{"compound": "stannous chloride", "space_group": "P-3m1", "system": "NM calculation", "method": "r2SCAN+rVV10", "V/N [A^3/atom]": 30, "experiment": "SnCl2 (Pnma): volume 26.49 Å³/atom (diffraction)"}
{"compound": "UB2O6", "space_group": "C2", "method": "r2SCAN+rVV10", "V/N [A^3/atom]": 12, "experiment": "volume 12.88 Å³/atom (296 K, diffraction)"}